When the (10-10) facet of In3AlGa2P3As3 (P31m, trigonal) (t_film = 18.5 Å) is calculated with GGA-PBE, the ionization potential is 4.76 eV.

When a two-dimensional (2D) nanosheet of W2S3Se (Cm, monoclinic) (2-layer-thick film) is calculated with HSE06 hybrid DFT (remark: doubtful), the ionization potential is 5.14 eV.

When CsReN2F2 (C2/c, monoclinic) is calculated with HSE06@PBE, the computed band gap is 2.00 eV.

When a two-dimensional (2D) nanosheet of ZrSnN2Cl2 (C2/m, monoclinic) (1-layer slab) is calculated with PBE+D3(BJ), the energy of cleavage is 0.26 J/m2.

When a thin (110)-oriented layer of TaTiRu2 (t ≈ 9 Å, outermost Ru atoms replaced with Ni) is calculated with GGA-PBE, the mean distance to the closest neighbouring atom is 2.552 Å, the vertical distance between the top and bottom atoms is 6.587 Å and the minimum distance d_min from a substitution site to any atom in the rest of the slab is 2.466 Å.

When PbSiSn2 (Cm, monoclinic) is calculated with PET-OMat-S (machine-learned potential), the ΔEf is 0.21 eV per atom.

When phosphorus substituting for carbon (PC) (site 2 of 5) in Ta2Si3C5 (Cm, monoclinic) (1/15 substitution) is calculated with MACE-MPA-0 (machine-learned potential), the substitution energy E_sub is 0.11 eV.

In the lab, SnO (P4/nmm) shows an ionisation energy of 4.65 eV (film, p-type, measured in air, photoelectron spectroscopy in air). When a sheet of alpha-SnO (P4/nmm) (3 layers) is calculated with revPBE+D3, the ionization potential is 4.00 eV.

We ran GGA-PBEsol on germanium substituting for silicon (GeSi) (site 1 of 2) in PtPdSi2 (P2_1/m, monoclinic) ((010) biaxial strain ε∥ = -3% (ordered-cell indexing), 12.5% Ge) and found that its near-Fermi-level density of states (DOS, window half-width ≈ 0.4 eV) is 0.236 states/eV per atom.

When Mg3As2P4 (P-43m, cubic) is calculated with GGA-PBE, the near-Fermi-level density of states (DOS, window half-width ≈ 0.4 eV) is 0.291 states/eV per atom.

When SrSi2 (Fddd, orthorhombic) is calculated with GGA-PBEsol (remark: doubtful), the near-Fermi-level density of states (DOS, window half-width ≈ 0.4 eV) is 0.288 states/eV per atom.

When CdHg6Se2Te5 (R3m, rhombohedral) is calculated with MACE-MPA-0 (machine-learned potential), the polycrystalline shear modulus in the Voigt-Reuss-Hill approximation is 13.60 GPa, the aggregate Young's modulus Y (VRH) is 36.32 GPa, the c11 is 60.26 GPa, the c12 is 27.99 GPa, the c13 is 22.83 GPa and the c33 is 63.92 GPa.

When W2CrReO12 (I4/mmm) is calculated with PET-OMat-S (machine-learned potential), the ω_max(Γ) of the simulation cell is 972.6 1/cm.

When a thin (110)-oriented layer of Cu (t ≈ 10 Å, outermost Cu atoms replaced with Ni) is calculated with GGA-PBE, the computed band gap is 0.00 eV.

We ran GGA-PBEsol on the (11-20) surface of MoRu (P-6m2) (9.6 Å film) and found that its near-Fermi-level density of states (DOS, window half-width ≈ 0.2 eV) is 1.010 states/eV per atom.

Experimentally, bulk Ga2PAs (alloy, F-43m) has a band gap of 2.0 eV (300 K). We ran HSE06@PBE on the (11-20) facet of Ga2PAs (P3m1, trigonal) (t_film = 7.8 Å) and found that its computed band gap is 2.17 eV.

We ran r2SCAN meta-GGA on a neutral Ni vacancy in NiTi (P21/m) (under -1.5% of biaxial strain in the (010) plane, 24-atom cell) and found that its near-Fermi-level density of states (DOS, window half-width ≈ 0.4 eV) is 0.906 states/eV per atom.

We ran GGA-PBEsol on a neutral S vacancy (site 2 of 5) in Cd5HgS5Se (P3m1) (36-atom cell) and found that its average outward breathing displacement of the defect's nearest neighbours is -0.363 Å and its maximum host-atom displacement is 1.160 Å.

When the (11-20) surface of Ta2CAl (R-3m) (9.2 Å film) is calculated with GGA-PBEsol, the mean distance to the closest neighbouring atom is 2.298 Å, the height difference between the highest and lowest nuclei in the film is 7.736 Å and the minimum distance between any two atoms is 2.078 Å.

We ran HSE06+D3(BJ) on the (11-20) facet of Li2Ag2Cl3Br (R3m, rhombohedral) (t_film = 9.5 Å) and found that its electron affinity (EA) is 3.41 eV.

When the (11-20) facet of CoAg (P-6m2, hexagonal) (t_film = 7.9 Å) is calculated with optB88-vdW, the near-Fermi-level density of states (DOS, window half-width ≈ 0.2 eV) is 0.985 states/eV per atom, the spin polarization near the Fermi level is -64.34 % and the highest spin magnetic moment among all atomic sites is 1.700 μB.

We ran r2SCAN meta-GGA on the (11-20) facet of CoNi (P-6m2, hexagonal) (t_film = 6.1 Å) and found that its near-Fermi-level density of states (DOS, window half-width ≈ 0.2 eV) is 0.976 states/eV per atom, its spin polarization near the Fermi level is -73.41 % and its highest spin magnetic moment among all atomic sites is 2.108 μB.

When MgCd2ZnTe4 (I-4, tetragonal) is calculated with DFT-LDA, the ΔEf is -0.48 eV per atom.

We ran GGA-PBEsol on the (11-20) facet of KSbO3 (R-3, rhombohedral) (t_film = 10.8 Å) and found that its mean distance to the closest neighbouring atom is 2.100 Å, its height difference between the highest and lowest nuclei in the film is 10.73 Å and its minimum distance between any two atoms is 1.859 Å.